Computed values

At the DFT-r2SCAN level, W at the Zr position (WZr) (next to 4 Co and 3 Ni) in Zr4CoNi3 (space group Pmm2) (1 of 16 replaced) shows a density of states N(E) averaged over approximately EF ± 0.4 eV of 0.671 states/eV per atom. At the DFT-PBEsol level, TaV2N (space group C2/m) shows a density of states N(E) averaged over approximately EF ± 0.2 eV of 0.594 states/eV per atom and an average band velocity magnitude at EF of 3.217 10⁵ m/s. At the DFT-r2SCAN level, CaPtAl (space group Pnma) shows a volume per atom of 19.9 Å³ per atom. Experimentally, it has a volume of 19.82 Å³/atom (293 K, diffraction). According to MACE-MPA-0 (machine-learned potential), ScNiP (space group Pnma) has a volume per atom of 14.0 Å³ per atom. At the rMS-RPBEl level, a film with its surfaces parallel to the (110) planes of Mn2FeGa (ca. 8 Å thick) (remark: doubtful) shows a vacuum work function of 4.48 eV. According to HISS, the VCu2 (110) surface (space group I4/mmm) (8.8 Å thick film) has a theoretical Eg of 0.00 eV. At the DFT-r2SCAN level, Ni2BiSbAsP (space group P21) shows an E_form of -0.14 eV/atom. At the r2SCAN+rVV10 level, the (110) surface of Mg2CdN2 (space group I4/mmm) (8.8 Å film) shows an IP of 4.32 eV. At the DFT-r2SCAN level, the KCuO2 (100) surface (space group Cmcm) (6.7 Å thick film) shows a conduction band minimum below the vacuum level of 3.63 eV. According to EV93, a film with its surfaces parallel to the (100) planes of Ti2Al3 (film thickness ~8 Å, {110}-oriented with respect to the parent cubic axes) has a theoretical Eg of 0.00 eV. At the HSE06+D3 level, AgGaP2SeS5 (space group P1) shows a threshold energy for strong absorption (10 per micrometer) of 3.674 eV, a reflectivity at 589 nm of 20.77 %, a refractive index n (λ = 589 nm) of 2.675, an absorption index k at 589 nm of 0.000, a refractive index n (λ = 193 nm) of 2.749 and an absorption index k at 193 nm of 1.384. At the DFT (LDA) level, neutral Rh on the Ga site (RhGa) in RhPdGa (space group I4mm) (cell size N_atoms = 27) shows a density of states N(E) averaged over approximately EF ± 0.4 eV of 0.841 states/eV per atom. According to DFT-HSE06, KFeCl4 (space group P21/c) has a volume per atom of 31.5 Å³ per atom. In the lab, KFeCl4 (P21) shows a volume of 29.37 Å³/atom (293 K, diffraction). At the DFT (LDA) level, Se at the S position (SeS) (1-fold site) in PbN2S2 (space group P212121) (1 of 16 replaced) shows a substitutional energy of 0.37 eV. At the SOGGA level, Ti2Co2Cu (space group P4/mbm) shows an E_form of -0.24 eV/atom. At the r2SCAN+D3(BJ)-ATM level, the TiNbCAs (11-20) surface (space group P-3m1) (4.9 Å thick film) shows a density of states N(E) averaged over approximately EF ± 0.2 eV of 0.502 states/eV per atom. According to DFT-r2SCAN, Ta3Mn3Co3AlGa2 (space group Imm2) has a G_VRH of 136.9 GPa, an isotropic Young's modulus in the Voigt–Reuss–Hill (VRH) scheme of 343.1 GPa, a mixing energy relative to TaMnCoGa and TaMnCoAl in the F-43m structure of -0.972 meV/atom, a VRH Poisson's ratio of 0.253, an isotropic aggregate VP of 6.036 km/s and a shear sound speed (polycrystalline) of 3.473 km/s. According to r2SCAN+rVV10, neutral Hf on the Zr site (HfZr) in Hf2ZrCr2N5 (space group R-3m) (cell size N_atoms = 40) has a density of states N(E) averaged over approximately EF ± 0.4 eV of 0.279 states/eV per atom, a near-EF spin polarization of 3.27 %, a net spin magnetisation per cell of 21.85 Bohr magnetons and a max. atomic spin moment ms of 2.577 Bohr magnetons. At the DFT (LDA) level, Y3ZnN (space group Cmcm) shows a density of states N(E) averaged over approximately EF ± 0.4 eV of 0.856 states/eV per atom. According to SOGGA, the Pd2Ni (001) surface (space group Immm) (12.2 Å thick film) has a theoretical Eg of 0.00 eV. According to AM05, a neutral missing Pt atom (VPt) (next to 8 Pt and 4 Y) in YHfPt6 (space group P4/mmm) (cell size N_atoms = 32) has a density of states N(E) averaged over approximately EF ± 0.4 eV of 0.490 states/eV per atom. According to HISS, Y at the vanadium position (Y_V) in gurimite (Ba3V2O8) (1 of 4 replaced) has a theoretical largest energy gap near the Fermi level of 5.396 eV and a theoretical occupied-unoccupied gap of 5.396 eV. Experiment gives undoped Ba3V2O8 (R-3m) a band gap of 3.8 eV (powder, diffuse reflectance). According to r2SCAN+SOC, Mg at the Al position (MgAl) (site 3 of 4) in GaAl2N2P (space group P3m1) (1 of 16 replaced) has a substitutional energy of -0.19 eV. According to DFT-PBEsol, a (110) film of Co2ZnSi (about 11 Å thick (on the ordered crystal's own axes)) has a unit-cell parameter a of 3.806 Å, a b of 5.959 Å, an average nearest-neighbor distance of 2.346 Å and a thickness t measured between outermost atomic centres of 9.764 Å. At the HISS level, a (110) film of FeSi (about 14 Å thick, with Os for the outermost Fe) shows a vacuum work function of 4.97 eV. According to DFT-PBEsol, a neutral missing Pb atom (VPb) in PbPo (space group Fm-3m) (32-atom host supercell, Po-rich regime) has an E_form of 1.35 eV. According to HSEsol, the Cr4SnS8 (001) surface (space group F-43m) (10.0 Å thick film) has a max. atomic spin moment ms of 2.987 Bohr magnetons. According to DFT-PBEsol, As at the Bi position (AsBi) in RbNa2Bi (space group Pmmn) (12.5% As doping) has a theoretical occupied-unoccupied gap of 0.000 eV. At the DFT-r2SCAN level, La3Pd2Ge2 (space group Immm) shows a volume per atom of 25.5 Å³ per atom. At the DFT-r2SCAN level, the LaYCo2 (010) surface (space group Amm2) (10.0 Å thick film) shows a surface formation energy of 1.29 J/m^2. At the DFT-HSE06 level, Cd6Zn12Se6AsTe11 (space group Cm) shows a theoretical largest energy gap near the Fermi level of 1.403 eV and a theoretical occupied-unoccupied gap of 0.000 eV. According to rSCAN, RbGa2F7 (space group Cmmm) has an electron effective mass m* of 0.46 m_0.